formula; symmetry; case; method; remark; result; observed
γ-copper monoiodide; F4̄3m; -; PBEsol; -; ω_TO(Γ) 144 cm^-1; zone-centre TO phonon = 16.6 meV, or 134 cm⁻¹ (zincblende, 4 K)
potassium blue bronze (Mo₁₀K₃O₃₀); -; -; revPBE+D3; -; "lattice parameter along the a axis 18.584 angstrom; b 7.556 angstrom; unit-cell edge length c 10.097 angstrom; lattice angle β 118.88 degrees"; -
dipotassium sulfate; Pnma; -; r²SCAN+rVV10; -; cohesive energy (E_c) 4.43 eV/atom; -
ZnEu₂Ge₂OS₆; P4̄2₁m; -; PBE; -; ΔH_f -1.24 eV/atom; -
α-trimagnesium dibismuthide; P3̄m1; -; r²SCANh; -; "elastic constant C33 79.4 GPa; elastic constant C44 13.9 GPa; elastic constant C66 18.2 GPa"; -
CsCl-type AgMg; -; -; BEEF-vdW; -; ΔH_f -0.22 eV/atom; formation enthalpy = -37.6 kJ/mol (B2)
β-sodium ferrite; -; -; vdW-DF2; in its own antiferromagnetic order; net magnetic moment μ 0.00 μB per atom; NaFeO2 (R-3m): saturation moment per atom = 1.25 μB (in a saturating field, pulsed-field magnetization to 25 T)
beryllium aluminium oxide; Pnma; r²SCAN-relaxed geometry; HLE17; -; calculated smallest direct gap 7.34 eV; band gap = 9.0 eV (single crystal, 300 K, estimate from VUV reflection and luminescence excitation spectra)
weissbergite (thallium antimony disulfide); P1̄; -; AM05; -; cell volume per atom 27.0 A^3/atom; volume = 26.66 Å³/atom (diffraction)
pyrite-type ruthenia; -; -; revTPSS; -; net magnetic moment μ 0.00 μB per atom; -
double perovskite NbInCa₂O₆; -; -; r²SCAN+rVV10; -; cohesive energy (E_c) 6.05 eV/atom; -
CsBiGeS4; P21/c; -; AM05; -; "lattice parameter along the a axis 6.620 angstrom; b 6.885 angstrom; unit-cell edge length c 19.453 angstrom; lattice angle β 112.63 degrees"; -
L12 FePt3; Pm-3m; -; r²SCAN+D3; -; cell volume per atom 14.5 A^3/atom; volume = 14.42 Å³/atom (diffraction)
scheelite-type strontium molybdate(VI); I4₁/a; -; vdW-DF2; -; "lattice parameter along the a axis 5.526 angstrom; unit-cell edge length c 12.306 angstrom"; a = 5.4 Å (powder XRD)
Pt2Si; I4/mmm; -; vdW-DF-cx; -; ΔH_f -0.69 eV/atom; formation enthalpy = -213 kJ/mol (298 K)
spinel MnFe2O4; Fd-3m; -; r²SCANh; -; cell volume per atom 10.9 A^3/atom; volume = 10.96 Å³/atom (diffraction)
CdP4; P21/c; on the r2SCAN structure; G₀W₀@r²SCAN; -; calculated smallest direct gap 1.26 eV; band gap = 1.0 eV (monoclinic)
palladium monoselenide; P4₂/mbc; -; PBE0; -; calculated band gap E_g 1.52 eV; PdSe (B34, P42/m): band gap = 0.2 eV (polycrystal, thermal gap, n-type)
samarium sesquioxide; C2/m; -; rev-vdW-DF2; -; "lattice parameter along the a axis 14.225 angstrom; b 3.615 angstrom; unit-cell edge length c 8.862 angstrom; lattice angle β 99.88 degrees"; a = 14.16, b = 3.621, c = 8.84 Å (powder X-ray diffraction, on the paper's own axes)
Cd4As2Br3; Pa-3; -; r²SCAN+D3; -; lattice parameter along the a axis 12.634 angstrom; a = 12.625 Å (150 K, diffraction)
Mg48Si34O85(OH)62; Pm; -; PBE+D3; it relaxed far from the starting structure; bulk elastic modulus 66 GPa; -
sillenite TiBi₁₂O₂₀; -; -; rVV10; -; cell volume per atom 16.6 A^3/atom; volume = 16.09 Å³/atom (293 K, diffraction)
orthorhombic dicobalt silicide; -; -; r²SCAN0; -; "lattice parameter along the a axis 4.870 angstrom; b 3.909 angstrom; unit-cell edge length c 7.039 angstrom"; a = 4.906, b = 3.729, c = 7.09 Å (powder, Guinier X-ray diffraction, on the paper's own axes)
CdTbCsSe₃; Cmcm; -; PBEsol; -; cell volume per atom 30.7 A^3/atom; volume = 31.23 Å³/atom (153 K, diffraction)
farringtonite magnesium orthophosphate; P2₁/c; -; optB86b-vdW; -; calculated smallest direct gap 5.23 eV; -
bromargyrite (silver monobromide); -; -; PET-OMat, harmonic, on a structure that the potential relaxed and DFT didn't; without LO-TO splitting; top zone-centre optical mode 70 cm^-1; highest zone-centre phonon = 79 cm⁻¹ (290 K, far-infrared reflection)
dimagnesium silicide; Fm3̄m; -; r²SCAN+D4; -; ω_TO(Γ) 289 cm^-1; zone-centre TO phonon = 278 cm⁻¹ (infrared absorption maximum)
CaMn2O4; Pbcm; -; revPBE+D3; -; "lattice parameter along the a axis 3.185 angstrom; b 9.934 angstrom; unit-cell edge length c 9.692 angstrom"; a = 3.149, b = 9.98, c = 9.66 Å (280 K, diffraction, on the paper's own axes)
211 MAX phase AlNb₂C; -; -; PBE; -; "longitudinal sound velocity 7.18 km/s; transverse sound velocity 4.26 km/s; Θ_D 572 K"; longitudinal speed of sound = 7165 m/s (211 MAX phase), transverse speed of sound = 4306 m/s (211 MAX phase), Debye temperature = 540 K (polycrystal, calorimetric, low-temperature heat capacity)
L12 scandium trialuminide; Pm3̄m; -; LDA; -; lattice parameter along the a axis 4.032 angstrom; a = 4.103 Å (L12 ordered cubic, 300 K)
CdEr₂S₄ spinel; -; -; PBEsol; -; cell volume per atom 24.1 A^3/atom; volume = 24.42 Å³/atom (diffraction)
iseite (Mo₃Mn₂O₈); -; -; r²SCAN+U; -; "lattice parameter along the a axis 5.799 angstrom; unit-cell edge length c 10.303 angstrom"; a = 5.795, c = 10.265 Å (12 K, X-ray powder diffraction)